[DFT-r2SCAN] KHf4N5 in R-3m: volume per atom = 12.9 Å^3/atom
[DFT-r2SCAN] NaGdTiO4 in P-421m: volume per atom = 12.7 Å^3/atom
[HSEsol] calcite-type ScBO3 in R-3c: volume per atom = 9.8 Å^3/atom [measured: volume = 9.93 Å³/atom (diffraction)]
[DFT-HSE06] Cd2(CO3)F2 in Pbcn: volume per atom = 11.6 Å^3/atom
[r2SCAN+U] tetragonal CeNbO4: volume per atom = 13.8 Å^3/atom [measured: CeNbO4 (C2/c): volume = 13.54 Å³/atom (100 K, diffraction)]
[r2SCAN+rVV10] Bi3SbS6 in Pmc21: volume per atom = 24.9 Å^3/atom
[DFT-r2SCAN] ordered In0.8Al0.2N in Cm: volume per atom = 14.4 Å^3/atom
[r2SCAN+rVV10] ThZnAsN in R-3m: volume per atom = 18.9 Å^3/atom
[DFT-r2SCAN] Ti3NbGaGe7 in Pmm2: volume per atom = 16.1 Å^3/atom
[DFT-r2SCAN] Ti4C2O in C2/m: volume per atom = 11.3 Å^3/atom
[r2SCAN+rVV10] LiAl7V5S16 in P1: volume per atom = 18.1 Å^3/atom
[r2SCAN+D4] Bi2Se2S in Pnma: volume per atom = 27.8 Å^3/atom
[DFT-r2SCAN] YBiMg2O6 in R3: volume per atom = 12.2 Å^3/atom
[DFT-r2SCAN] Ta3SiN in Cmcm: volume per atom = 13.9 Å^3/atom
[r2SCAN+rVV10] Fr2Au in P-3m1: volume per atom = 63.8 Å^3/atom
[r2SCAN+rVV10] Ca5Ag2Sb in I4/mcm: volume per atom = 29.3 Å^3/atom
[r2SCAN+rVV10] Hf3Ni3Sb4 in I-43d: volume per atom = 18.3 Å^3/atom
[DFT-r2SCAN] LaScGeTe in P42/mmc: volume per atom = 28.6 Å^3/atom
[DFT-r2SCAN] Hf8C3N4 in C2/m: volume per atom = 12.7 Å^3/atom
[r2SCAN+rVV10] RbNa2TaP8 in P4/nnc: volume per atom = 26.1 Å^3/atom
[DFT-r2SCAN] MoPt3 in Pmmn: volume per atom = 15.2 Å^3/atom
[DFT-r2SCAN] AuHf3N2 in Cmcm: volume per atom = 14.2 Å^3/atom
[DFT-r2SCAN] Ba6ScAl4IrO15 in Pc: volume per atom = 14.7 Å^3/atom
[DFT-r2SCAN] ordered Zr0.75Ti0.25C in Pm-3m: volume per atom = 12.4 Å^3/atom